Calculated properties

Compound & Symmetry & Case & Functional & Remark & Calculated band gap [eV] & measured \\
\hline
LiPN2 & I-42d & -1.5% biaxial strain in the (001) plane, other dimensions held & HSE06@PBE & - & 5.07 & - \\
aluminium antimonate (AlSbO$_4$) & P3$_1$21 & - & HSE06@PBE & - & 4.65 & - \\
ordered TiS$_{1.75}$Se$_{0.25}$ & R3m & - & HSE06 & doubtful: the step to a band edge, which was taken from another method's bands, may not hold here & 0.00 & - \\
SnBiInTe4 & - & sheet, +0.75% biaxial strain in its plane & LDA & - & 0.30 & - \\
hexagonal zinc telluride & P6$_3$mc & - & HSE06@PBE & - & 2.24 & ZnTe (P63mc): band gap = 2.3 eV (nanostructure, micro-photoluminescence of single nanowires at room temperature) \\
rock-salt strontium monotelluride & - & +2% strain along [111], no Poisson relaxation & GW (G0W0 from PBE) & - & 2.93 & unstrained SrTe (Fm-3m): smallest direct gap = 3.6 eV (optical spectroscopy) \\
B4Sb3P & P-43m & - & LDA & - & 0.82 & - \\
ZnSnO3 & R3m & +1.2% biaxial strain in the (0001) plane & rev-vdW-DF2 & - & 0.00 & unstrained ZnSnO3 (R-3): band gap = 3.7 eV (powder, optical absorption) \\
lead(II) selenite (PbSeO$_3$) & P2$_1$/m & uniaxial strain ∥ [100]: +1% & PBE0@PBE & - & 4.70 & unstrained PbSeO3 (P21/m): band gap = 3.17 eV \\
K$_4$CdAs$_2$ & R-3m & - & r2SCAN & - & 0.98 & - \\
Sr3Ti2SnO9 & P4/mmm & - & HSE06 & - & 3.28 & - \\
Sn$_4$C$_3$Ge & R3m & - & r2SCAN+rVV10 & - & 0.00 & - \\
TaNbO$_5$ & Pm & - & optB88-vdW & - & 1.55 & - \\
B$_3$Al$_2$Sb$_5$ & C2 & - & HSE06@PBE & - & 1.19 & - \\
SnMo$_3$Se$_2$Te$_6$ & Cm & - & LDA & - & 0.00 & - \\
HfZr3O8 & Pm & - & HSE06@PBE & - & 6.25 & - \\
ordered PbSe$_{0.5}$Te$_{0.5}$ & R-3m & at p = 0.5 GPa & PBEsol & - & 0.37 & PbSe0.5Te0.5 (alloy, Fm-3m) at ambient pressure: band gap = 0.3 eV (300 K, optical gap) \\
Au$_2$Ni$_2$Pd$_2$InGe & P3m1 & at p = 6 GPa & LDA & - & 0.00 & - \\
BaCaHfZrO6 & Pmmm & - & HSE06@PBE & - & 5.26 & - \\
ZrGeO4 & Cmmm & - & GW (G0W0 from PBE) & - & 2.82 & - \\
Sn3S2Se4 & - & sheet & PBEsol & - & 0.81 & - \\
SiGeO4 & Cmmm & - & HSE06@PBE & - & 4.80 & - \\
CuSbBr$_4$ & - & 2D sheet & HSE06 & - & 1.92 & - \\
VSi & Cmmm & - & rSCAN & - & 0.00 & - \\